Simulation summary

According to r2SCAN+rVV10, MgSn(OH)6 (R3) has a volume of 8.2 Å³ per atom. At the r2SCAN+rVV10 level, K2CN2 (C2/m) shows a shear modulus of 15 GPa and a Young's modulus of 39 GPa. At the r2SCAN+U level, Cs3Fe2F9 (P63/mmc) shows a density of 4.09 g/cm³ and an energy above competing phases of 18 meV/atom. According to HSE06+D3, KSbS2 (Cc) has a computed band gap of 2.32 eV. Measurements on KSbS2 (C2/c) find a band gap of 1.67 eV (polycrystal, 300 K, database entry flagged as not calculated). At the r2SCAN+rVV10 level, γ-SnF2 (P4_12_12) shows an energy of formation of -2.43 eV per atom. As measured, SnF2 (C2/c) has a formation enthalpy of -648.5 kJ/mol (298.15 K). At the r2SCAN level, TlMn3CrO8 (R-3m) shows a volume of 14.8 Å³ per atom. According to HSE06, Tl2PdBr6 (Fm-3m) has a computed band gap of 1.16 eV. At the a learned potential, on a structure that the potential relaxed and DFT didn't level, Tm2Ti2O5Te2 (I4/mmm) shows a volume by a learned potential, on a structure that it relaxed and DFT didn't of 17.46 Å³ per atom, a formation energy by a learned potential, on a structure that it relaxed and DFT didn't of -2.872 eV per atom and an energy above rivals by a learned potential, on a structure that it relaxed and DFT didn't of 80 meV per atom.